DFT results

C$_{3}$Si (space group P$\bar{4}$m2, no. 115) by HSE06@PBE => calculated E$_{gap}$ 2.4 eV
YGa$_{2}$Al$_{3}$N$_{6}$ (space group P3m1, no. 156) by PBE => conduction-band effective mass 0.25 mₑ
ordered MoS$_{1.5}$Se$_{0.5}$ (space group P3m1, no. 156), uniaxial strain ε = -1% along [0001] by PBE0@PBE => calculated E$_{g}$^dir 2.461 eV
zinc-blende GaP (space group F$\bar{4}$3m, no. 216) by SevenNet-l3i5 (machine-learned potential) (remark: without LO-TO splitting) => highest-frequency Γ mode without LO–TO splitting 290 cm^-1 [experiment: highest zone-centre phonon 367.3 cm⁻¹ (zinc blende, 300 K, Raman scattering)]
ZrTa$_{2}$C$_{3}$ (space group C2/m, no. 12) by PBE => density of states N(E) averaged over approximately E$_{F}$ ± 0.4 eV 0.283 states/eV per atom
MnAu (space group Pm-3m), -0.5% uniaxial strain along [001] by PBE => volume per atom 16 A^3/atom
NiWO$_{4}$ (space group P2/c, no. 13), in the ferromagnetic phase by r2SCAN => calculated E$_{gap}$ 1.7 eV [experiment: NiWO4 (monoclinic wolframite, P2/c): band gap 3.0 eV (powder, 300 K, optical absorption)]
AgHZnP$_{2}$O$_{7}$ (space group P$\bar{1}$, no. 2) by PBE => volume per atom 12 A^3/atom
SrAl$_{2}$Si$_{2}$ (space group P$\bar{3}$m1, no. 164), uniaxial strain ε = -1% along [0001] by PBEsol => lowest Γ-point phonon frequency excluding acoustic modes (imaginary reported as negative) 107.3 cm^-1
Mg$_{2}$Zn$_{5}$O$_{7}$ (space group R3m, no. 160) by MACE-MPA-0+D3(BJ) (machine-learned potential) => formation enthalpy -1.9 eV/atom
NbP$_{2}$O$_{6}$ (space group Pbca, no. 61) by PBEsol => density of states N(E) averaged over approximately E$_{F}$ ± 0.4 eV 0.297 states/eV per atom
Bi2Te3 (space group R-3m) by r²SCAN+rVV10 => volume per atom 35 A^3/atom [experiment: volume 33.95 Å³/atom (diffraction)]
Nb$_{2}$Co$_{2}$CuAg (space group Pmma, no. 51), +1.5% shear, axes [100] and [010] by WC => density of states N(E) averaged over approximately E$_{F}$ ± 0.4 eV 1.288 states/eV per atom, spin polarisation of the electronic states near the Fermi level -2.94 %, largest atomic spin magnetic moment 0.532 μ_B
NbW$_{6}$ (space group Fmmm, no. 69), uniaxial strain ε = -0.5% along [001] by PBE => distance from W to its farthest first-shell neighbor 3.241 angstrom, strain averaged over the two transverse directions 0.150 %
WS2, sheet, +1.6% biaxial strain in its plane by Stillinger-Weber (force field) => lowest Γ-point phonon frequency excluding acoustic modes (imaginary reported as negative) 276.1 cm^-1
HfSn$_{2}$S$_{5}$Se, atomically thin sheet, isotropic in-plane strain of -1.2% by PBE => calculated E$_{gap}$ 0.6 eV